DFT results

| Formula | Symmetry | Theory | V/N [Å³ per atom] | measured |
|---|---|---|---|---|
| BiCd2O2(PO4) | Pnma | r2SCAN meta-GGA | 14.3 | - |
| neodymium oxyselenide | I4/mmm | r2SCAN meta-GGA | 19.7 | Nd2O2Se (P-3m1): volume = 19.12 Å³/atom (diffraction) |
| SnNi₃Si | P6̄m2 | r2SCAN meta-GGA | 13.3 | - |
| CuCaAs | P6̄m2 | r2SCAN meta-GGA | 20.1 | - |
| titanium triselenide | P2₁/m | vdW-DF-cx | 22.5 | - |
| Sn₂BaH | P3m1 | r²SCAN+rVV10 | 27.3 | - |
| ErFe4Ge2 | Pnnm | r2SCAN meta-GGA | 14.8 | - |
| Pb₂Na₂S₃ | I2₁3 | r2SCAN meta-GGA | 24.8 | - |